First-principles data

r2SCAN+rVV10 shifted to the HSE06 gap gives triclinic ordered GeSe0.25S0.75 (P-1) a 589 nm refractive index along an indicatrix axis inclined at 50° to a of 3.90, a refractive index at 589 nm in a direction 43° from the b axis of 3.98 and a n (λ = 589 nm, E at 29° to c) of 4.06.

r2SCAN+rVV10 shifted to the HSE06 gap predicts that triclinic Li2PbOsCl8 (P-1) has a n (λ = 589 nm, E at 17° to c) of 1.80, a refractive index at 589 nm in a direction 41° from the b axis of 1.89 and a refractive index n for 589 nm light polarised nearly normal to the b–c plane of 2.22.

r2SCAN shifted to the HSE06 gap gives CsAg2AsO4 (I-42m) a n⊥c (λ = 589 nm) of 1.95 and a c-axis refractive index at 589 nm of 1.91.

r2SCAN+rVV10 shifted to the HSE06 gap gives rhombohedral ordered Ba0.5Ca0.5S (R-3m) a n⊥c (λ = 589 nm) of 2.22 and a c-axis refractive index at 589 nm of 2.24.

r2SCAN shifted to the HSE06 gap predicts that monoclinic K4Pb9 (P2_1/m) has a refractive index at 589 nm approximately along c* of 3.81, a refractive index for 589 nm light polarised parallel to the b-axis of 4.25 and a 589 nm refractive index along an indicatrix axis inclined at 7° to a of 4.33.

r2SCAN shifted to the HSE06 gap + SOC gives Li2(OH)I (Pnma) an a-axis refractive index at 589 nm of 1.70, a refractive index for 589 nm light polarised parallel to the b-axis of 1.69 and a c-axis refractive index at 589 nm of 1.74.

r2SCAN shifted to the HSE06 gap predicts that triclinic CsAgTeF6 (P1) has a 589 nm refractive index along an indicatrix axis inclined at 16° to a of 1.54, a n (λ = 589 nm, E at 31° to c) of 1.61 and a refractive index at 589 nm in a direction 54° from the b axis of 1.61.

r2SCAN+rVV10 shifted to the HSE06 gap predicts that monoclinic Hg2As3Br (C2/c) has a 589 nm refractive index along an indicatrix axis inclined at 48° to a of 4.13, a refractive index for 589 nm light polarised parallel to the b-axis of 4.34 and a n (λ = 589 nm, E at 39° to c) of 4.92.

r2SCAN+rVV10 shifted to the HSE06 gap gives TlBiTe2 (R-3m) a n⊥c (λ = 589 nm) of 7.90 and a c-axis refractive index at 589 nm of 7.69.

r2SCAN+U shifted to the HSE06 gap predicts that monoclinic MnPtSbO6 (Pc) has a 589 nm refractive index along an indicatrix axis inclined at 11° to a of 2.79, a refractive index for 589 nm light polarised parallel to the b-axis of 3.14 and a n (λ = 589 nm, E at 13° to c) of 3.28.

r2SCAN shifted to the HSE06 gap gives trigonal KTlPtF6 (P-31c) a n⊥c (λ = 589 nm) of 1.69 and a c-axis refractive index at 589 nm of 1.67.

r2SCAN shifted to the HSE06 gap predicts that Li4BaAs2 (R-3m) has a n⊥c (λ = 589 nm) of 3.55 and a c-axis refractive index at 589 nm of 4.20.

r2SCAN+rVV10 shifted to the HSE06 gap predicts that hexagonal GdDyH2Br4 (P-6m2) has a n⊥c (λ = 589 nm) of 2.10 and a c-axis refractive index at 589 nm of 2.03.

r2SCAN+U shifted to the HSE06 gap predicts that triclinic NiMn3Cr2(PO4)6 (P1) has a 589 nm refractive index along an indicatrix axis inclined at 43° to a of 2.15, a n (λ = 589 nm, E at 34° to c) of 2.16 and a refractive index at 589 nm in a direction 27° from the b axis of 2.18.

r2SCAN+rVV10 shifted to the HSE06 gap predicts that CsNaSbCl6 (P312) has a n⊥c (λ = 589 nm) of 1.80 and a c-axis refractive index at 589 nm of 1.78.

r2SCAN+U+rVV10 shifted to the HSE06 gap gives triclinic MnH2I4 (P-1) a n (λ = 589 nm, E at 20° to c) of 2.01, a 589 nm refractive index along an indicatrix axis inclined at 30° to a of 2.05 and a refractive index at 589 nm in a direction 38° from the b axis of 2.44.

r2SCAN+U shifted to the HSE06 gap gives monoclinic BaLa3Cr3TiO12 (P2/c) a 589 nm refractive index along an indicatrix axis inclined at 42° to a of 2.28, a n (λ = 589 nm, E at 42° to c) of 2.30 and a refractive index for 589 nm light polarised parallel to the b-axis of 2.31.

r2SCAN+U shifted to the HSE06 gap gives monoclinic CoFeP4O12 (C2/c) a refractive index n for 589 nm light polarised nearly normal to the b–c plane of 1.64, a refractive index for 589 nm light polarised parallel to the b-axis of 1.65 and a n (λ = 589 nm, E at 8° to c) of 1.67.

r2SCAN shifted to the HSE06 gap gives monoclinic CsRbCN2 (Cm) a refractive index for 589 nm light polarised parallel to the b-axis of 1.64, a 589 nm refractive index along an indicatrix axis inclined at 27° to a of 1.66 and a n (λ = 589 nm, E at 45° to c) of 2.04.

r2SCAN+U shifted to the HSE06 gap gives triclinic TiV15O24 (P1) a refractive index at 589 nm in a direction 38° from the b axis of 2.45, a 589 nm refractive index along an indicatrix axis inclined at 35° to a of 3.05 and a n (λ = 589 nm, E at 56° to c) of 3.16.

r2SCAN shifted to the HSE06 gap gives monoclinic Ba2SrPuO6 (P2_1/c) a refractive index n for 589 nm light polarised nearly normal to the b–c plane of 2.01, a refractive index for 589 nm light polarised parallel to the b-axis of 2.04 and a n (λ = 589 nm, E at 8° to c) of 2.04.

r2SCAN+U shifted to the HSE06 gap predicts that FeNbO4 (C2/m) has a 589 nm refractive index along an indicatrix axis inclined at 17° to a of 2.18, a refractive index at 589 nm in a direction 5° from the b axis of 2.25 and a n (λ = 589 nm, E at 35° to c) of 2.26.

r2SCAN+rVV10 shifted to the HSE06 gap gives triclinic C8H10N14O4 (P-1) a refractive index at 589 nm in a direction 18° from the b axis of 1.55, a 589 nm refractive index along an indicatrix axis inclined at 50° to a of 1.99 and a n (λ = 589 nm, E at 47° to c) of 2.12.

r2SCAN+rVV10 shifted to the HSE06 gap predicts that rhombohedral RbScIn2Br6 (R-3) has a n⊥c (λ = 589 nm) of 2.05 and a c-axis refractive index at 589 nm of 2.07.

r2SCAN+rVV10 shifted to the HSE06 gap gives rhombohedral LiAgSr2Br6 (R3) a n⊥c (λ = 589 nm) of 1.85 and a c-axis refractive index at 589 nm of 1.84.

r2SCAN+U+rVV10 shifted to the HSE06 gap predicts that MoF5 (C2/m) has a 589 nm refractive index along an indicatrix axis inclined at 26° to a of 1.71, a refractive index for 589 nm light polarised parallel to the b-axis of 1.71 and a n (λ = 589 nm, E at 35° to c) of 1.81.

r2SCAN shifted to the HSE06 gap predicts that YMnAlS4 (Imma) has an a-axis refractive index at 589 nm of 2.50, a refractive index for 589 nm light polarised parallel to the b-axis of 2.56 and a c-axis refractive index at 589 nm of 2.52.

r2SCAN+rVV10 shifted to the HSE06 gap gives monoclinic SnIr2S5 (P2/m) a refractive index at 589 nm approximately along c* of 3.65, a 589 nm refractive index along an indicatrix axis inclined at 4° to a of 3.70 and a refractive index for 589 nm light polarised parallel to the b-axis of 3.72.

r2SCAN+rVV10 shifted to the HSE06 gap predicts that K2ReI4Cl2 (C2/m) has a refractive index n for 589 nm light polarised nearly normal to the b–c plane of 2.10, a n (λ = 589 nm, E at 15° to c) of 2.41 and a refractive index at 589 nm in a direction 12° from the b axis of 2.46.

r2SCAN shifted to the HSE06 gap predicts that rhombohedral Li4CaBi2 (R-3m) has a n⊥c (λ = 589 nm) of 4.24 and a c-axis refractive index at 589 nm of 4.51.

r2SCAN shifted to the HSE06 gap predicts that orthorhombic europium(II) orthosilicate has an a-axis refractive index at 589 nm of 2.07, a refractive index for 589 nm light polarised parallel to the b-axis of 2.04 and a c-axis refractive index at 589 nm of 2.04. Measurements on Eu2SiO4 (P21/c) find a refractive index of 1.886 (at 589 nm, least principal value, 295 K, interference microscopy on immersed wedges). Measurements on Eu2SiO4 (phase not stated) find a refractive index of 1.86 (at 589 nm, greatest principal value).

r2SCAN+rVV10 shifted to the HSE06 gap gives monoclinic zirconium pentatelluride (Cm) an a-axis refractive index at 589 nm of 3.94, a refractive index for 589 nm light polarised parallel to the b-axis of 3.83 and a refractive index n for 589 nm light polarised normal to (001) of 3.81.